Calculated properties

Co2Cs3O5 (space group P2_12_12_1) by r²SCAN+U -> density 4.81 g/cm³, energy above competing phases 44 meV/atom
ThMnRhSi2 (space group P42/mmc) by r²SCAN -> net magnetic moment 0.00 μB/atom
antiperovskite potassium auride oxide by r²SCAN -> volume 28.5 Å³/atom; vs experiment: volume = 28.78 Å³/atom (diffraction)
MnCuF4 (space group I4/mcm), compare: mixture by LDA -> volume in LDA 10.42 Å³ per atom, formation energy in LDA -1.968 eV per atom, largest moment on an atom in LDA 4.05 μB
Mn2NiNaO6 (space group Cm) by PBE -> density 3.88 g/cm³, energy above competing phases -14 meV/atom, cohesive energy 4.76 eV/atom
Mn2Ni2Ga (space group I4mm) by r²SCAN -> density 7.73 g/cm³, cohesive energy 3.99 eV/atom, states at Fermi level 0.448 per eV per atom
Al4CuCoNb (space group P4/mmm) by r²SCAN -> bulk modulus 143 GPa
AgCs2P (space group Cmcm) by PBE -> formation energy -0.32 eV/atom
AgErGe (space group P-62m) by PBE -> density 9.41 g/cm³, energy above competing phases -80 meV/atom, states at Fermi level 0.13 per eV per atom
Cr2VO5 (space group C2/c) by r²SCAN+U -> formation energy -2.38 eV/atom
tin(II) iodide (space group Pnma) by r²SCAN+rVV10 -> density 5.34 g/cm³, energy above competing phases 6 meV/atom, cohesive energy 2.64 eV/atom; vs experiment: SnI2 (C2/m): cohesive energy = 2.27 eV per atom (heats of formation); SnI2 (monoclinic, C2/m): density = 5.29 g/cm³ (293 K)
CaCs2Br4 (space group Pbam) by DD-r²SCANH with spin-orbit coupling -> calculated band gap 6.94 eV